Calculated properties

NiCu9Al2 [P-3m1, no. 164], at 2.5 GPa; CHGNet 0.3.0 (machine-learned potential); volume 12 Å^3/atom
MnBi (manganese bismuthide) [P63/mmc, no. 194]; DFT (LDA); volume 20 Å^3/atom
α-AlF3 [R-3c]; PET-OMat-S (machine-learned potential); volume 12 Å^3/atom; vs observed: volume 10.92 Å³/atom (diffraction)
NaMn2InS4 [I-42m]; SevenNet-l3i5 (machine-learned potential); volume 24 Å^3/atom